{"compound": "mercury zinc telluride HgZnTe₂", "space_group": "#156", "method": "SevenNet-0 (machine-learned potential)", "remark": "without LO-TO splitting", "top zone-centre optical mode [cm^-1]": 143}
{"compound": "Sb2Te3", "system": "sheet", "method": "PBE+D4", "remark": "without LO-TO splitting", "top zone-centre optical mode [cm^-1]": 181}
{"compound": "magnesium zinc oxide MgZnO₂", "space_group": "#156", "system": "+1% biaxial strain in the (10-10) plane", "method": "DFT-PBE", "remark": "without LO-TO splitting", "top zone-centre optical mode [cm^-1]": 510}
{"compound": "indium gallium selenide InGaSe₂", "system": "nanosheet", "method": "PET-OMAD-S+D3(BJ) (machine-learned potential)", "remark": "without LO-TO splitting", "top zone-centre optical mode [cm^-1]": 270}
{"compound": "zirconium molybdenum nitride ZrMoN₂", "space_group": "#166", "method": "SevenNet-l3i5 (machine-learned potential)", "remark": "without LO-TO splitting", "top zone-centre optical mode [cm^-1]": 427}
{"compound": "As2 Mg1 O8 Si1", "space_group": "#38", "method": "MACE-MPA-0+D3(BJ) (machine-learned potential)", "remark": "without LO-TO splitting", "top zone-centre optical mode [cm^-1]": 966}
{"compound": "indium gallium aluminum nitride In₃GaAlN₅", "space_group": "#160", "method": "PET-OMat-S (machine-learned potential)", "remark": "without LO-TO splitting", "top zone-centre optical mode [cm^-1]": 736}
{"compound": "C1 P1 Rb1 Ti2", "space_group": "#99", "method": "PET-MAD-S 1.6 (machine-learned potential)", "remark": "without LO-TO splitting", "top zone-centre optical mode [cm^-1]": 531}
{"compound": "Cd1 S1 Se1 Zn1", "space_group": "#156", "system": "-1.6% uniaxial strain along [0001]", "method": "DFT (LDA)", "remark": "without LO-TO splitting", "top zone-centre optical mode [cm^-1]": 290}
{"compound": "BC8 Si", "system": "at 3 GPa", "method": "DFT-PBE", "remark": "without LO-TO splitting", "top zone-centre optical mode [cm^-1]": 468, "observed": "Si (diamond cubic, Fd-3m) at ambient pressure: highest zone-centre phonon = 520 cm⁻¹ (single crystal, micro-Raman)"}
{"compound": "CdHgSSe", "space_group": "R3m", "system": "+1.6% uniaxial strain along [0001]", "method": "DFT (LDA)", "remark": "without LO-TO splitting", "top zone-centre optical mode [cm^-1]": 260}
{"compound": "As3 Ga5 In1 Sb3", "space_group": "#8", "method": "SevenNet-0 (machine-learned potential)", "remark": "without LO-TO splitting", "top zone-centre optical mode [cm^-1]": 204}